formula & symmetry & case & functional & remark & result & measured \\
\hline
PtIrSi2 & No. 31 & (001) in-plane biaxial strain of +2% & DFT (PBEsol) & - & electronic DOS in a window of about ±0.2 eV centered on the Fermi energy 0.138 states/eV per atom; strain energy 12.85 meV/atom; avg. in-plane stress (+ = tension) 6.951 GPa & - \\
RhCo4Ni2 & No. 160 & +3% (0001) biaxial strain, out-of-plane dimension fixed & DFT (PBE) & - & electronic DOS in a window of about ±0.2 eV centered on the Fermi energy 1.315 states/eV per atom; electron spin polarization in an energy window around E_F -68.52 %; largest local spin magnetic moment μ_spin 1.919 Bohr magnetons; strain energy 30.86 meV/atom; avg. in-plane stress (+ = tension) 12.97 GPa & - \\
ordered W0.5Mo0.5Ge0.5Si1.5 & No. 8 & +3% (001) biaxial strain, out-of-plane dimension fixed & revPBE & - & electronic DOS in a window of about ±0.2 eV centered on the Fermi energy 0.148 states/eV per atom & - \\
CsCl-type LiMg & - & - & DFT-LDA & - & electronic DOS in a window of about ±0.2 eV centered on the Fermi energy 0.412 states/eV per atom; mean Fermi speed 8.866 10⁵ m/s & - \\
Ta4AlSiC2 & No. 6 & pressurized to 20 GPa & DFT (PBEsol) & - & electronic DOS in a window of about ±0.2 eV centered on the Fermi energy 0.333 states/eV per atom & - \\
Ru5Ni3 & No. 229 & - & r2SCAN+rVV10 & - & electronic DOS in a window of about ±0.2 eV centered on the Fermi energy 1.060 states/eV per atom; electron spin polarization in an energy window around E_F 17.29 %; largest local spin magnetic moment μ_spin 1.256 Bohr magnetons & - \\
CuGaO2 & R3m & at 6 GPa & DFT (PBE) & - & electronic DOS in a window of about ±0.2 eV centered on the Fermi energy 0.368 states/eV per atom; mean Fermi speed 1.752 10⁵ m/s & - \\
LuYIn2 & Fm-3m & - & PBE+U & - & electronic DOS in a window of about ±0.2 eV centered on the Fermi energy 0.609 states/eV per atom; mean Fermi speed 4.427 10⁵ m/s & - \\
BiAs (bismuth arsenide) & No. 194 & - & WC & doubtful & electronic DOS in a window of about ±0.2 eV centered on the Fermi energy 0.349 states/eV per atom & - \\
GaSb3Se4Te2 & No. 160 & - & PBE+D3(BJ) & doubtful & electronic DOS in a window of about ±0.2 eV centered on the Fermi energy 0.083 states/eV per atom & - \\
InAlNSb & No. 156 & [11-20]–[1-100] shear strain: +3% & PBEsol+D3 & - & electronic DOS in a window of about ±0.2 eV centered on the Fermi energy 0.237 states/eV per atom & - \\
GeSSe & - & atomically thin sheet & LDA (VWN) & - & electronic DOS in a window of about ±0.2 eV centered on the Fermi energy 0.185 states/eV per atom & - \\
LaIr2Si2 & No. 129 & uniaxial [001] strain of +1% & DFT (PBE) & doubtful & electronic DOS in a window of about ±0.2 eV centered on the Fermi energy 0.614 states/eV per atom & - \\
VMo2N3 & P-6m2 & - & DFT (PBE) & - & electronic DOS in a window of about ±0.2 eV centered on the Fermi energy 0.495 states/eV per atom & - \\
HfTiVN3 & P3m1 & - & PW91 & - & electronic DOS in a window of about ±0.2 eV centered on the Fermi energy 0.517 states/eV per atom & - \\
Au4Li & R-3m & - & RPBE & - & electronic DOS in a window of about ±0.2 eV centered on the Fermi energy 0.283 states/eV per atom & - \\
VZn3 & No. 221 & (001) in-plane biaxial strain of -4.5% & r2SCAN meta-GGA & - & electronic DOS in a window of about ±0.2 eV centered on the Fermi energy 0.450 states/eV per atom; mean Fermi speed 3.829 10⁵ m/s; strain energy 43.17 meV/atom; avg. in-plane stress (+ = tension) -12.61 GPa & - \\
MoMn6Co & No. 187 & - & DFT (PBE) & - & electronic DOS in a window of about ±0.2 eV centered on the Fermi energy 1.338 states/eV per atom & - \\
Mn2PdCo & No. 47 & - & r2SCAN meta-GGA & not the ground state & electronic DOS in a window of about ±0.2 eV centered on the Fermi energy 0.754 states/eV per atom; mean Fermi speed 3.466 10⁵ m/s; electron spin polarization in an energy window around E_F -41.57 %; largest local spin magnetic moment μ_spin 3.472 Bohr magnetons & - \\
alpha-cobalt & No. 194 & uniaxial [0001] strain of +2% & DFT (PBEsol) & - & electronic DOS in a window of about ±0.2 eV centered on the Fermi energy 0.884 states/eV per atom; mean Fermi speed 3.706 10⁵ m/s; electron spin polarization in an energy window around E_F -64.49 %; largest local spin magnetic moment μ_spin 1.592 Bohr magnetons; strain energy 4.947 meV/atom; σ (uniaxial, tension positive) 7.655 GPa & unstrained Co (P63/mmc): ordered moment = 1.71 μB (powder, for Co) \\
NbNiSi & No. 216 & - & AM05 & - & electronic DOS in a window of about ±0.2 eV centered on the Fermi energy 0.927 states/eV per atom; mean Fermi speed 3.157 10⁵ m/s; G_H 79.39 GPa; Hill-averaged Young's modulus 209.4 GPa; c11 294.5 GPa; c12 141.3 GPa & - \\
Mg6PdSb & Amm2 & - & r2SCAN meta-GGA & - & electronic DOS in a window of about ±0.2 eV centered on the Fermi energy 0.408 states/eV per atom & - \\
ordered Ta0.5Nb0.5C & No. 166 & - & WC & - & electronic DOS in a window of about ±0.2 eV centered on the Fermi energy 0.349 states/eV per atom; mean Fermi speed 7.343 10⁵ m/s & - \\
Bi3InN4 & I4/mmm & on the lattice of Y3InN4 & DFT (PBEsol) & - & electronic DOS in a window of about ±0.2 eV centered on the Fermi energy 0.098 states/eV per atom & - \\
TaMoSe4 & P-6m2 & +3% uniaxial strain along [11-20] & LAK & - & electronic DOS in a window of about ±0.2 eV centered on the Fermi energy 0.393 states/eV per atom & - \\
InS & P63/mmc & - & DFT (PBE) & - & electronic DOS in a window of about ±0.2 eV centered on the Fermi energy 0.326 states/eV per atom; mean Fermi speed 6.700 10⁵ m/s & - \\
CaPd2Ge2 & No. 139 & - & DFT (PBEsol) & - & electronic DOS in a window of about ±0.2 eV centered on the Fermi energy 0.523 states/eV per atom & - \\
ordered Hf0.5Ti0.5N & No. 187 & -3% (10-10) biaxial strain, out-of-plane dimension fixed & DFT (PBEsol) & - & electronic DOS in a window of about ±0.2 eV centered on the Fermi energy 0.663 states/eV per atom; electron spin polarization in an energy window around E_F 7.31 %; largest local spin magnetic moment μ_spin 0.280 Bohr magnetons; avg. in-plane stress (+ = tension) -23.56 GPa & - \\
InAlB2N4 & P3m1 & - & r2SCAN+rVV10 & - & electronic DOS in a window of about ±0.2 eV centered on the Fermi energy 0.036 states/eV per atom & - \\
HgGa & No. 39 & - & DFT (PBE) & doubtful & electronic DOS in a window of about ±0.2 eV centered on the Fermi energy 0.356 states/eV per atom & - \\
Pd3Ni5 & P2/m & +0.75% shear strain between [100] and [010] & DFT (PBEsol) & - & electronic DOS in a window of about ±0.2 eV centered on the Fermi energy 1.601 states/eV per atom; electron spin polarization in an energy window around E_F -75.63 %; largest local spin magnetic moment μ_spin 0.772 Bohr magnetons; strain energy 0.226 meV/atom; shear stress component 0.792 GPa & - \\
ordered W0.5Mo0.5N & No. 26 & (010) in-plane biaxial strain of -2.4% & DFT (PBEsol) & - & electronic DOS in a window of about ±0.2 eV centered on the Fermi energy 0.420 states/eV per atom; avg. in-plane stress (+ = tension) -18.55 GPa & - \\